RPBE run on Gd5Si3 [P63/mcm] finished: net moment = 4.71 μB/atom
RPBE run on rock-salt CeS finished: bulk modulus = 67 GPa; vs observed: bulk modulus 82 GPa
PBE+D3 run on defect stannite HgIn₂Te₄ finished: isotropic shear modulus = 14.6 GPa, isotropic Young's modulus = 37.6 GPa, isotropic Poisson's ratio = 0.286, elastic constant C11 = 42.0 GPa, elastic constant C12 = 27.4 GPa, elastic constant C13 = 21.7 GPa; vs observed: C11 43.1 GPa (defect stannite, single crystal, 77 K or room temperature, ultrasonic pulse superposition), C12 25.4 GPa (defect stannite, single crystal, 77 K or room temperature, ultrasonic pulse superposition), C13 21.8 GPa (defect stannite, single crystal, ultrasonic pulse superposition)
DFT (LDA) run on CdCeCsSe₃ [#63] finished: energy of formation = -1.27 eV/atom
BLYP run on AlLa [#63] finished: energy of formation = -0.44 eV/atom
DFT (PBE) run on Au₃Ba₄Ge₂₀ [#223] finished: longitudinal speed of sound = 3.64 km/s, transverse speed of sound = 1.86 km/s, Debye temperature = 213 K; vs observed: Debye temperature 251 K (type-I clathrate, diffraction, powder XRD ADPs)
BEEF-vdW run on CaFeO₆Si₂ [#15] finished: bulk modulus = 97 GPa; vs observed: bulk modulus 120 GPa (hedenbergite, single crystal, 298 K, adiabatic)
r2SCAN0 run on bismuthinite (Bi2S3) [Pnma], on the r2SCAN+rVV10 structure finished: calculated least direct gap = 2.79 eV; vs observed: Bi2S3 (Pnma): smallest direct gap 1.7 eV (electrodeposited film)
DFT (PBEsol) run on defect chalcopyrite CdIn₂Te₄ [#82] finished: energy of formation = -0.32 eV/atom
vdW-DF2 run on HgF [I4/mmm] finished: volume = 21.0 Å³/atom; vs observed: volume 18.25 Å³/atom (diffraction)
r2SCANh run on Nd₂Te₃ [#62], on the r2SCAN+rVV10 structure (remark: 4f levels left out) finished: calculated least direct gap = 0.54 eV; vs observed: Nd2Te3 (Th3P4 type, I-43d): band gap 0.6 eV
vdW-DF2 run on hexagonal close-packed Tl finished: volume = 36.4 Å³/atom; vs observed: volume 28.04 Å³/atom (5 K, diffraction)
DFT (PBE) run on β-Bi₂Mo₂O₉ finished: lattice constant a = 12.038 Å, lattice constant b = 10.992 Å, lattice constant c = 17.099 Å, cell angle β = 134.51 degrees
DFT (r2SCAN) run on Cl₄OW [#79] (remark: the highest of several in any direction) finished: LO phonon at Γ = 922 cm⁻¹
vdW-DF-cx run on lawrencite (FeCl2) [R-3m] finished: volume = 20.1 Å³/atom; vs observed: volume 21.91 Å³/atom (diffraction)
MS2 run on rock-salt PbTe [#225] finished: volume = 33.5 Å³/atom; vs observed: volume 33.73 Å³/atom (diffraction)
revTPSS run on Ti2AlN [P63/mmc] finished: energy of formation = -1.23 eV/atom
DFT (r2SCAN) run on alpha-NaO₃V finished: calculated least direct gap = 3.57 eV; vs observed: band gap 3.1 eV (powder, 295 K, diffuse reflectance)
rev-vdW-DF2 run on FeAl [Pm-3m] finished: lattice constant a = 2.859 Å; vs observed: a = 2.905 Å (CsCl type (B2))
DFT (PBEsol) run on B2 IrSc [#221] finished: energy of formation = -1.01 eV/atom; vs observed: formation enthalpy -180 kJ/mol (give or take 0.031, by direct synthesis calorimetry)
r2SCAN+rVV10 run on I₆Pb₅S₂ [#12] finished: volume = 35.7 Å³/atom; vs observed: volume 35.26 Å³/atom (diffraction)
RPBE run on TeZn finished: electronic permittivity = 8.89; vs observed: electronic permittivity 7.28 (300 K)
revPBE+D3 run on O₇V₄ [#2] finished: lattice constant a = 5.498 Å, lattice constant b = 6.748 Å, lattice constant c = 6.993 Å, cell angle α = 64.55 degrees, cell angle β = 70.79 degrees, cell angle γ = 75.32 degrees; vs observed: a = 5.504 Å (four-circle X-ray diffraction, on the paper's own axes)
r2SCAN+D4 run on rhombohedral BiI₃ [#148] finished: lattice constant a = 7.610 Å, lattice constant c = 21.130 Å; vs observed: a = 7.5, c = 20.68 Å (BiI3 type)